C6H3Cl2NO2 in P21/m, at 2 GPa by PET-OMat-S+D3(BJ) (machine-learned potential) => volume 11.2 Å³/atom [lab value: C6H3Cl2NO2 (P21/m) at ambient pressure: volume = 13.26 Å³/atom (293 K, diffraction)]
ZrNiBi in Cmcm by r2SCAN+D3(BJ) => formation energy -0.42 eV/atom
SrPbH$_{2}$O$_{2}$ClBr in P3m1, under uniaxial strain of -0.8% in the [11$\bar{2}$0] direction by HSE06+BSE => refractive index at 589 nm with excitons 2.131
BiSb$_{7}$O$_{12}$ in P1 by rev-vdW-DF2 => lattice constant a 5.655 Å, lattice constant b 7.303 Å, lattice constant c 8.330 Å, density 6.476 g/cm³, mean distance to the nearest neighbour 2.062 Å
ordered In$_{0.5}$Al$_{0.5}$Te in I4/mcm by RPA@r2SCAN => formation energy -0.53 eV/atom
H4SnNCl3 in R3 by PBEsol+D3(BJ) (remark: doubtful: it relaxed to a cell whose proportions differ from the given one's by over 8%) => formation energy -1.04 eV/atom
Nb$_{2}$MoO$_{8}$ in Cmm2, ε$_{biax}$ = +1% in the (001) plane by DFT-PBEsol (remark: doubtful: two programs disagree under PBEsol) => energy relative to the unstrained cell 3.864 meV/atom
CsLaSTe in R3m, ε$_{biax}$ = -1.2% in the (0001) plane by N12 => energy relative to the unstrained cell 2.375 meV/atom, mean in-plane stress, positive in tension -0.755 GPa